DFT-HSE06 predicts that Sc₂Au₃In₂ (space group R-3m) has an average volume per atom of 21.4 Å³/atom.

DFT-PBEsol predicts that LiBaN (space group Pnma) (remark: doubtful: two programs disagree under PBEsol) has an average volume per atom of 18.0 Å³/atom.

In the lab, GaNbO4 (C2) shows a volume of 12.59 Å³/atom (diffraction). r2SCAN+rVV10 gives GaNbO4 (space group Pnc2) an average volume per atom of 10.6 Å³/atom.

DFT-HSE06 predicts that ordered Hg₀.₂₅Mg₀.₇₅S₀.₂₅Te₀.₇₅ (space group Amm2) has an average volume per atom of 31.3 Å³/atom.

SevenNet-l3i5 (machine-learned potential) predicts that BaAg₂Si₂ (space group I4/mmm) has an average volume per atom of 22.2 Å³/atom.

DFT-r2SCAN gives La₂Ni₃P₄ (space group P-4m2) an average volume per atom of 16.7 Å³/atom.

r2SCAN-L gives HfAuAl (space group P6₃/mmc) an average volume per atom of 18.0 Å³/atom.

DFT-r2SCAN gives ordered HgSi₀.₂₅Ge₀.₇₅Te (space group P3m1) (-1.5% (0001) biaxial strain) an average volume per atom of 28.1 Å³/atom.

HSEsol+SOC predicts that Ba₃HfTi₂P₆ (space group C2/m) has an average volume per atom of 22.5 Å³/atom.

DFT-r2SCAN predicts that V₂NbRu (space group P4/mmm) has an average volume per atom of 14.3 Å³/atom.

LAK predicts that Cd4Se3O (space group P-43m) has an average volume per atom of 26.5 Å³/atom.

DFT (LDA) gives YAu₂Al₂ (space group I4/mmm) an average volume per atom of 18.9 Å³/atom.

DFT-r2SCAN predicts that SrLaAgS3 (space group C2/m) has an average volume per atom of 25.2 Å³/atom.

MACE-MPA-0 (machine-learned potential) predicts that GdGaO₃ (space group R3c) has an average volume per atom of 11.7 Å³/atom.

HSE12s+SOC predicts that Pt₄GaSn (space group P4/mmm) has an average volume per atom of 17.7 Å³/atom.

DFT-r2SCAN gives BaSrPtO₃ (space group C2/m) an average volume per atom of 16.4 Å³/atom.